Q: What does r2SCAN meta-GGA give for rhombohedral Li2Na2OSe in R3m, no. 160 (in the Na2Li2OTe lattice) (remark: doubtful)?
A: The hole effective mass mh* harmonically averaged over directions is 0.825 m₀.

Q: What does r2SCAN meta-GGA give for monoclinic Fe3Mn3HfSiGe5 in P2, no. 3 (biaxially strained by -0.8% in the (100) plane)?
A: The magnetic moment per atom is 0.97 μB/atom.

Task: estimate the DFT (PBEsol) result for orthorhombic Mo2WNbTa2 in Cmm2, no. 35 (biaxially strained by -0.5% in the (100) plane).
Answer: D(E) averaged from about 0.2 eV below to about 0.2 eV above EF 0.656 states/eV per atom, elastic strain energy 1.076 meV/atom and average in-plane stress (tensile positive) -2.083 GPa

Task: estimate the PBEsol+D3 result for orthorhombic SbSBr (antimony sulfide bromide) in Pnma, no. 62.
Answer: theoretical direct gap Eg,dir 1.718 eV
Experimentally, SbSBr (Pnma) has a band gap of 2.2 eV (single crystal, photoconductivity spectrum).

Task: estimate the DFT (PBEsol) result for NaNbO3 in Pm-3m.
Answer: cell parameter a 3.942 Å, ρ 4.441 g/cm3, average distance from each atom to its closest neighbor 2.135 Å and minimum nearest-neighbour distance for Nb 1.971 Å
In the lab, it shows a = 3.93 Å (phase I, cubic, approximate, high-temperature phase). In the lab, NaNbO3 (perovskite type) shows a density of 4.556 g/cm³ (X-ray cell volume).

Q: What does DFT (PBE) give for Sc2Au2Sn in P4/mbm?
A: The ΔHf is -0.76 eV/atom.

Task: estimate the PBE+D3(BJ) result for monoclinic HfSSe in C2/m, no. 12.
Answer: ρ 6.981 g/cm3, average distance from each atom to its closest neighbor 2.573 Å, lattice parameter b 3.660 Å, cell parameter along the c axis 6.321 Å, conventional unit cell angle β 117.2 deg and average distance from the Hf site to its 6 nearest neighbors 2.601 Å

Task: estimate the SevenNet-0 (machine-learned potential) result for Pt3Ge2 in Cmcm (+1.2% uniaxial strain along [010]).
Answer: average volume per atom 16.7 Å^3/atom
Measurements on unstrained Pt3Ge2 (Pnma) find a volume of 15.83 Å³/atom (diffraction).

Task: estimate the DFT (PBEsol) result for L10 PdFe in P4/mmm.
Answer: average volume per atom 13.2 Å^3/atom

Q: What does r²SCAN+D3(BJ) give for W2NbC3 in P-3m1?
A: The N(EF) is 0.407 states/eV per atom.

Task: estimate the r2SCAN meta-GGA result for a sheet of MoCrO6 (biaxial in-plane strain ε = -1%) (remark: doubtful).
Answer: IP 9.02 eV

Task: estimate the DFT (PBEsol) result for GeSi5 in C2/m (-1% uniaxial strain along [001]).
Answer: longest center-to-vertex distance in the Ge coordination polyhedron 2.442 Å and mean transverse strain ε_trans 0.161 %

Q: What does r2SCAN meta-GGA give for scheelite-type hafnium germanate (+1.5% uniaxial deformation along [110])?
A: The elastic strain energy is 2.168 meV/atom and the stress along the uniaxial loading direction (positive for tension) is 4.488 GPa.

Q: What does vdW-DF-C09 give for orthorhombic Ti2ZrPb3O9 in Pmm2, no. 25?
A: The hole effective mass mh* harmonically averaged over directions is 0.482 m₀.

Task: estimate the SevenNet-0 (machine-learned potential) result for trigonal Ag2NaBr2I in P3m1, no. 156 (biaxially strained by +1% in the (11-20) plane).
Answer: elastic strain energy -4.936 meV/atom and average in-plane stress (tensile positive) -0.410 GPa

Q: What does GW (G0W0 from PBE) give for tetragonal perovskite barium titanium oxide (biaxially strained by +1.5% in the (001) plane)?
A: The theoretical energy band gap is 3.20 eV.
Experiment gives unstrained BaTiO3 (P4mm) a band gap of 3.2 eV.